GaAsSe₂Te, atomically thin sheet by HSE06 -> computed smallest direct gap 1.787 eV
cubic SrTiO3 (space group Pm-3m), +2.4% uniaxial strain along [111], other dimensions held by TPSS -> computed smallest direct gap 2.362 eV [experiment: unstrained SrTiO3 (cubic perovskite, Pm-3m): smallest direct gap 3.77 eV (single crystal, 300 K, spectroscopic ellipsometry)]
gamma′-TiCo₃ by PBE -> lowest optical phonon at the zone centre (negative if imaginary) 176.3 cm⁻¹
sinoite (Si₂N₂O) by r²SCAN -> lowest optical phonon at the zone centre (negative if imaginary) 184.9 cm⁻¹